Computed values

- MnNa2O3 [C2/m, No. 12]: PBE+U unit-cell parameter a 5.288 Å, unit cell dimension b 9.165 Å, c 5.690 Å, lattice parameter β (conventional cell) 108.6 °
- Ti8Si5Ge3 [P2/m, No. 10]: GGA-PBEsol unit-cell parameter a 4.326 Å, unit cell dimension b 3.616 Å, c 15.10 Å, mass per unit volume 5.227 g/cm^3, nearest-neighbor distance averaged over all atoms 2.602 Å, lattice parameter β (conventional cell) 94.35 °
- Mn3LiNaO6 [C2, No. 5], +3% axial strain in the [100] direction: GGA-PBEsol unit-cell parameter a 5.466 Å, unit cell dimension b 8.378 Å, c 5.507 Å, mass per unit volume 4.118 g/cm^3, nearest-neighbor distance averaged over all atoms 1.950 Å, min. Mn–1NN distance 1.875 Å
- Hf3NbO8 [C222, No. 21], +0.8% axial strain in the [100] direction: GGA-PBEsol unit-cell parameter a 5.673 Å, unit cell dimension b 10.27 Å, c 5.593 Å, mass per unit volume 7.710 g/cm^3, nearest-neighbor distance averaged over all atoms 2.039 Å, min. Hf–1NN distance 2.046 Å
- Ti3CaSr2O9 [Cmmm, No. 65], -2% axial strain in the [010] direction: DFT-LDA unit-cell parameter a 5.476 Å, unit cell dimension b 15.98 Å, c 3.860 Å, mass per unit volume 4.946 g/cm^3, nearest-neighbor distance averaged over all atoms 2.058 Å, min. Ca–1NN distance 2.612 Å
- Al2Nb3TiC2 [P3m1, No. 156], biaxially strained by -1.2% in the (0001) plane: GGA-PBEsol unit-cell parameter a 3.032 Å, c 13.96 Å, mass per unit volume 6.043 g/cm^3, nearest-neighbor distance averaged over all atoms 2.314 Å, min. Nb–1NN distance 2.152 Å, maximum first-shell Nb–neighbour separation r_max 2.166 Å
- Mo2Ta2O11 [R-3m, No. 166], +2.25% axial strain in the [11-20] direction: PBE+D3(BJ) unit-cell parameter a 5.674 Å, c 24.97 Å, mass per unit volume 5.144 g/cm^3, nearest-neighbor distance averaged over all atoms 1.816 Å, min. Ta–1NN distance 1.918 Å, maximum first-shell Ta–neighbour separation r_max 2.058 Å; vs expt.: unstrained Mo2Ta2O11 (R-3m): a = 5.625, c = 25.151 Å (296 K, powder X-ray diffraction)
- InGaSe2, sheet: GGA-PBE unit-cell parameter a 3.938 Å, unit cell dimension b 6.851 Å, nearest-neighbor distance averaged over all atoms 2.532 Å, vertical distance between the top and bottom atoms 5.156 Å
- FeCaF4 [I4/mcm, No. 140]: PBE+U unit-cell parameter a 5.485 Å, c 10.73 Å
- cubic GeTe [Fm-3m, No. 225]: GGA-PBEsol unit-cell parameter a 5.892 Å, mass per unit volume 6.502 g/cm^3, nearest-neighbor distance averaged over all atoms 2.946 Å; vs expt.: a = 6.012 Å (diffraction), density 6.19 g/cm³ (β, cubic)
- Ga5Ni12Eu2 [R-3m, No. 166]: PBE+U unit-cell parameter a 8.582 Å, c 12.46 Å
- NiCrCa2O5 [Ima2, No. 46]: PBE+U unit-cell parameter a 14.98 Å, unit cell dimension b 5.654 Å, c 5.433 Å